Calculated properties

- TaNbW2Mo8 intermetallic (space group P-1, triclinic): MACE-MPA-0 (machine-learned potential) cell volume per atom 16.1 Å³/atom
- Au5Cd intermetallic (space group P-62m, hexagonal): PET-MAD-S 1.6 (machine-learned potential) cell volume per atom 18.2 Å³/atom
- L12 PtCo3: LDA cell volume per atom 11.4 Å³/atom
- bismuth oxide (BiO2) (space group C2/c, monoclinic): LDA cell volume per atom 13.9 Å³/atom [measured: volume = 13.98 Å³/atom (diffraction)]
- WPt3 intermetallic (space group P63/mmc, hexagonal): HISS cell volume per atom 15.0 Å³/atom
- zirconium ruthenium aluminum carbide (Zr4RuAlC2) (space group P-6m2, hexagonal): GGA-PBEsol cell volume per atom 16.1 Å³/atom
- Ge2ClF5 (space group I4mm, tetragonal): SCAN0 cell volume per atom 17.9 Å³/atom
- PbGeAs2 (space group I-42d, tetragonal): GGA-PBEsol cell volume per atom 25.3 Å³/atom
- W2CrSi2C5 (space group P3m1): GGA-PBEsol cell volume per atom 11.3 Å³/atom
- rubidium silver selenide (RbAgSe) (space group P63/mmc, hexagonal): HSE06 cell volume per atom 30.4 Å³/atom
- gallium aluminum nitride (GaAl3N4) (space group P3m1, trigonal), ε_[0001] = +1.2%, uniaxial: PET-MAD-S 1.6 (machine-learned potential) cell volume per atom 10.7 Å³/atom
- LuSc2F9 (space group R-3): r²SCAN cell volume per atom 12.6 Å³/atom
- MgCd2S2Te (space group P3m1, trigonal), under 3 GPa pressure: mBEEF cell volume per atom 26.3 Å³/atom
- PdPtSe2 (space group Pmmm): r²SCAN cell volume per atom 21.8 Å³/atom
- rubidium sodium indium bromide (Rb2NaInBr4) (space group P2/m, monoclinic): SevenNet-l3i5 (machine-learned potential) cell volume per atom 38.2 Å³/atom
- strontium calcium oxide (Sr3CaO4) (space group Pm-3m, cubic): rigid-ion Morse (force field) cell volume per atom 16.2 Å³/atom
- barium calcium telluride (BaCaTe2) (space group P4/mmm, tetragonal): GGA-PBEsol cell volume per atom 37.2 Å³/atom
- InAl2GaAs2Sb2 (space group Pm, monoclinic), -0.75% (010) biaxial strain: HISS+SOC cell volume per atom 26.6 Å³/atom
- hafnium niobium carbide (Hf2NbC3) (space group P-3m1, trigonal), ε_[0001] = +0.8%, uniaxial: GGA-PBEsol cell volume per atom 11.8 Å³/atom
- Mg2TeSe (space group P4/mmm, tetragonal): PET-MAD-S 1.6 (machine-learned potential) cell volume per atom 23.5 Å³/atom
- HfGaAl2 intermetallic (space group P4/mmm, tetragonal): LDA cell volume per atom 16.1 Å³/atom
- Ti3In2Al (space group P4/mmm): AM05 cell volume per atom 17.5 Å³/atom
- manganese silver gold sulfide (MnAg2AuS4) (space group I-42m, tetragonal): GGA-PBEsol cell volume per atom 20.4 Å³/atom
- ZrAsSe (space group C2/m, monoclinic): GGA-PBEsol cell volume per atom 19.9 Å³/atom